Calculated properties

Formula  Symmetry  Theory  Average volume per atom [A^3/atom]  measured
Ni6O7  P-1, no. 2  r2SCAN+U  9.5  -
AlOF  Pnma, no. 62  r2SCAN meta-GGA  10.3  -
InCoLa2O6  P21/c, no. 14  r2SCAN+U  12.5  -
Al2Si4O12  P-1, no. 2  r2SCAN+rVV10  11.9  -
BaAl2Si3O4N4  Cmc21  r2SCAN meta-GGA  13.2  volume = 13.14 Å³/atom (298 K, diffraction)
Li4RhH4  I4/m  r2SCAN meta-GGA  8.8  volume = 9.18 Å³/atom (diffraction)
NbCu3O4  I-42m, no. 121  r2SCAN meta-GGA  12.3  -
MnSbO4  Cmmm, no. 65  r2SCAN+U  11.4  -
Al4ZnO7  C2/c, no. 15  r2SCAN meta-GGA  11.3  -
cubic Mg3As2  Ia-3, no. 206  r2SCAN meta-GGA  23.6  volume = 23.43 Å³/atom (diffraction)
Hg2PCl2  C2/m, no. 12  r2SCAN+rVV10  23.6  -
CuUO4  P21/c  r2SCAN meta-GGA  13.1  -